Computed values

Compound; Space group; System; experimental value; Method; Mean atomic volume [Å3/atom]
monoclinic Hf₃TiN; C2/m; -; -; DFT-r2SCAN; 18
Sr8Ti5Re3O24; P-1; -; -; r2SCAN+U; 12
tetragonal Ti₂RuO; P4/nmm; -; -; DFT-r2SCAN; 13
tetragonal Y₂HgS₄; I4̄m2; -; -; r2SCAN+rVV10; 23
Fe3Co5; P4/mmm; -; -; DFT-r2SCAN; 11
BaHf5Sn3; Pbcm; -; -; DFT-r2SCAN; 28
monoclinic LaAu₃S₃; P2/c; -; -; r2SCAN+rVV10; 25
hexagonal WBe₂; P6/mmm; -; -; DFT-r2SCAN; 10
tetragonal AuAlP₂; P4₂/ncm; without spin polarization; -; r2SCAN+rVV10; 24
monoclinic Li₉Fe₆V(PO₄)₈; Pm; -; -; r2SCAN+U; 10
MnCo2As2; P21/m; -; -; r2SCAN+rVV10; 14
CrGa4Ge; Pnnm; -; -; DFT-r2SCAN; 17
trigonal vanadium pentoxide; P321; -; V2O5 (Pmmn): volume = 12.80 Å³/atom (292 K, diffraction); r2SCAN+rVV10; 17
monoclinic TiRu₂O₆; P2₁/c; -; -; DFT-r2SCAN; 10
monoclinic Ba₂ZnO₃; C2/c; -; volume = 17.36 Å³/atom (diffraction); DFT-r2SCAN; 17
triclinic Ba₂HfNbTe₆; P1̄; -; -; r2SCAN+rVV10; 34
triclinic Cs₂₃Ba₃GdNi₄F₄₈; P1; -; -; r2SCAN+U; 23
orthorhombic GdSc₃O₆; Pbca; -; -; DFT-r2SCAN; 12
orthorhombic V₄MnNiIrSn; Pmmm; -; -; DFT-r2SCAN; 14
orthorhombic zinc tin nitride; Pmc2₁; -; -; DFT-r2SCAN; 13
triclinic Cu₂NiWO₅; P1̄; -; -; r2SCAN+U; 14
tetragonal CsAsTe; I4̄; -; -; r2SCAN+rVV10; 47
ilmenite-type magnesium metagermanate; -; -; volume = 9.67 Å³/atom (diffraction); DFT-r2SCAN; 10
rhombohedral SrAu₄S₃; R3̄c; -; -; r2SCAN+rVV10; 22
rhombohedral Nb₅N₂; R3̄m; -; -; DFT-r2SCAN; 14
orthorhombic SrSnGeO₅; Pbam; -; -; DFT-r2SCAN; 13
rhombohedral AlRhO₃; R3̄; -; -; DFT-r2SCAN; 10
monoclinic Fe₃O(HPO₄)₂(OH)₃; Cm; -; -; r2SCAN+U+rVV10; 11
trigonal LiMn₃V₂Te₆; P3̄1m; -; -; r2SCAN+rVV10; 23
monoclinic La₂NiInO₆; P2₁/c; -; -; DFT-r2SCAN; 13
Ge3N4; P-43m; -; -; DFT-r2SCAN; 12
monoclinic HfFe₃Ag₂As₄; Pm; -; -; r2SCAN+rVV10; 17